{"compound": "L12 Co₃Ta", "system": "(111)-oriented surface, d_slab = 8.3 Å", "method": "DFT (LDA)", "electronic density of states near the Fermi level (within about 0.2 eV) [states/eV per atom]": 1.632}
{"compound": "hexagonal LuSc₇Te", "space_group": "P-6, hexagonal", "method": "DFT-PBE", "mean atomic volume [Å³/atom]": 24.9}
{"compound": "BiSbSe₂Te", "system": "atomically thin sheet", "method": "DFT-PBE", "avg. NN distance rNN [Å]": 2.886, "height difference Δz between the highest and lowest atoms [Å]": 7.457, "unit-cell parameter a [Å]": 4.193, "b-axis length [Å]": 7.275, "avg. distance from Te to its 3 NNs [Å]": 3.102, "avg. distance from Se to its 3 NNs [Å]": 2.910}
{"compound": "monoclinic ordered Hf₀.₂₅Zr₀.₂₅Ti₀.₅Ge₀.₅Si₁.₅", "space_group": "C2, monoclinic", "method": "PET-OMat-S (machine-learned potential)", "enthalpy of formation [eV per atom]": -0.47}
{"compound": "lithium magnesium nitride", "system": "(101)-oriented slab, thickness ≈ 12 Å", "method": "SCAN", "ionisation energy [eV]": 3.33}
{"compound": "GeSb2Se2Te2", "space_group": "R3m", "method": "rev-vdW-DF2", "unit-cell parameter a [Å]": 4.160, "cell length c [Å]": 39.97}
{"compound": "GeSi5N8", "space_group": "Pm", "system": "Al substituting for Si (site 4 of 5), 1 in 10", "method": "DFT (LDA)", "remark": "doubtful: the moment doesn't fit the electron count, so bands are partly filled on this k-mesh", "calculated largest energy gap near the Fermi level [eV]": 3.888, "calculated energy of the lowest unoccupied state relative to the highest occupied state [eV]": 0.000}
{"compound": "trigonal NiPd₅Te₆", "space_group": "P-3m1, trigonal", "system": "substitutional Bi impurity at the Te site (site 2 of 3), 5.56% Bi doping", "method": "DFT (LDA)", "electronic density of states near the Fermi level (within about 0.4 eV) [states/eV per atom]": 0.564}
{"compound": "orthorhombic Ge₂Si₃Sn", "space_group": "Imm2, orthorhombic", "method": "PET-OMAD-S (machine-learned potential)", "remark": "without LO-TO splitting", "top zone-centre optical mode [cm⁻¹]": 450}
{"compound": "anatase-type zirconium(IV) oxide", "space_group": "I4₁/amd, tetragonal", "method": "AM05", "calculated smallest valence-to-conduction band gap at the same k-point [eV]": 4.053, "measured": "ZrO2 (monoclinic, P21/c): smallest direct gap = 5.3 eV (electron energy loss spectroscopy)"}
{"compound": "CsRb7O4", "space_group": "P-43m", "method": "DFT-PBEsol", "ρ [g/cm3]": 4.286, "avg. NN distance rNN [Å]": 2.914, "unit-cell parameter a [Å]": 6.754, "avg. distance from Rb to its 4 NNs [Å]": 2.920, "avg. distance from Cs to its 4 NNs [Å]": 2.957}
{"compound": "cubic disilver oxide", "method": "HSEsol", "calculated smallest valence-to-conduction band gap at the same k-point [eV]": 1.180, "measured": "band gap = 1.4 eV (direct, approximate)"}
{"compound": "orthorhombic bismuth selenide iodide", "space_group": "Pnma, orthorhombic", "system": "(010)-oriented surface, d_slab = 6.3 Å", "method": "DFT-r2SCAN", "E_surf [J/m^2]": 0.37}
{"compound": "Ruddlesden–Popper caesium tetrachlorocadmate", "space_group": "I4/mmm, tetragonal", "system": "(100)-oriented surface, d_slab = 8.1 Å", "method": "DFT-HSE06", "calculated smallest valence-to-conduction band gap at the same k-point [eV]": 4.775}
{"compound": "hexagonal CuSnTi", "space_group": "P6₃mc, hexagonal", "system": "(10-10)-oriented surface, d_slab = 3.8 Å", "method": "PET-OMat-S (machine-learned potential)", "E_surf [J/m^2]": 1.37}
{"compound": "trigonal Co₂Ni", "space_group": "P-3m1, trigonal", "method": "MEAM (force field)", "modulus of rigidity (Hill average) [GPa]": 88.52, "VRH-averaged elastic modulus E [GPa]": 232.5, "C11 [GPa]": 338.8, "C12 [GPa]": 148.0, "C13 [GPa]": 139.3, "C33 [GPa]": 336.0}
{"compound": "AlGe₂SnY₂", "system": "(100)-oriented slab, ≈10-Å-thick layer, indices in the ordered crystal's lattice basis", "method": "DFT-PBE", "electronic density of states near the Fermi level (within about 0.2 eV) [states/eV per atom]": 0.495}
{"compound": "trigonal S₃SeTaW", "space_group": "P3m1, trigonal", "system": "substitutional Cl impurity at the S site (site 2 of 3), 1 of 12 replaced", "method": "r2SCAN+D3(BJ)", "electronic density of states near the Fermi level (within about 0.4 eV) [states/eV per atom]": 0.342}
{"compound": "monoclinic ordered In₀.₈Ga₀.₂P₀.₄As₀.₆", "space_group": "Cm, monoclinic", "system": "neutral H interstitial, supercell size: 30 atoms", "method": "DFT-PBE", "maximum host-atom displacement Δr_max [Å]": 0.521}
{"compound": "WHfO4", "space_group": "Pmmm", "method": "rSCAN", "electronic density of states near the Fermi level (within about 0.4 eV) [states/eV per atom]": 0.478}
{"compound": "α-SnSe", "space_group": "Pnma", "system": "sheet, 3 layers", "method": "rev-vdW-DF2", "ionisation energy [eV]": 4.56, "measured": "SnSe (orthorhombic (GeS-type, Pnma)): ionisation energy = 4.92 eV ((100) face, XPS secondary cut-off)"}
{"compound": "wurtzite boron monophosphide", "system": "(10-10)-oriented surface, d_slab = 13.8 Å", "method": "DFT-PBEsol", "ionisation energy [eV]": 4.92}
{"compound": "Cd2HgS3", "space_group": "P3m1", "method": "PBE+D3(BJ)+U", "calculated largest energy gap near the Fermi level [eV]": 0.363, "calculated energy of the lowest unoccupied state relative to the highest occupied state [eV]": 0.363}
{"compound": "tetragonal Al₄Sr", "space_group": "I4/mmm, tetragonal", "system": "substitutional Ge impurity at the Al site (4-fold site), 1 of 20 replaced", "method": "DFT-PBEsol", "unit-cell parameter a [Å]": 4.446, "cell length c [Å]": 11.05, "average of the 4 shortest interatomic distances from the doping site [Å]": 2.632, "relative change in volume per atom [%]": 0.241}
{"compound": "low cristobalite (silicon(IV) oxide)", "system": "(001)-oriented surface, d_slab = 5.3 Å", "method": "SCAN", "remark": "doubtful: it includes the strain energy of another functional's geometry", "E_surf [J/m^2]": 2.18, "measured": "SiO2 (phase not stated): mean surface energy = 0.3 J/m²"}
{"compound": "monoclinic ordered Mg₀.₅Zn₀.₅Cl₂", "space_group": "C2/m, monoclinic", "system": "atomically thin sheet, 1 layer thick", "method": "DFT (LDA)", "cleavage energy Ecl [J/m^2]": 0.16}
{"compound": "ordered GaSe₀.₅S₀.₅", "system": "atomically thin sheet", "method": "DFT-PBEsol", "remark": "doubtful", "ionisation energy [eV]": 6.15}
{"compound": "α-silver gallate", "space_group": "R-3m, rhombohedral", "system": "substitutional N impurity at the O site, 1 of 14 replaced", "method": "DFT (LDA)", "remark": "doubtful: the moment doesn't fit the electron count, so bands are partly filled on this k-mesh", "total spin moment ms of the cell [μ_B]": 0.698, "highest spin magnetic moment among all atomic sites [μ_B]": 0.132}
{"compound": "Si2N2O", "space_group": "Cmc21", "system": "(010) surface, 5.5 Å film", "method": "PBE0@PBE", "CBM depth below vacuum [eV]": 2.88}
{"compound": "ordered In₀.₅Ga₀.₅Se", "system": "substitutional Zn impurity at the In site in a sheet, 1 of 8 replaced", "method": "DFT-r2SCAN", "remark": "doubtful", "ionisation energy [eV]": 5.46}
{"compound": "orthorhombic CGe₄Si₅", "space_group": "Imm2, orthorhombic", "system": "(100)-oriented surface, d_slab = 7.5 Å", "method": "PBEsol0", "CBM depth below vacuum [eV]": 4.51}
{"compound": "fluorite-type magnesium difluoride", "method": "DFT-PBEsol", "calculated band gap Eg [eV]": 6.31, "measured": "MgF2 (P42/mnm): band gap = 12.4 eV (reflectance)"}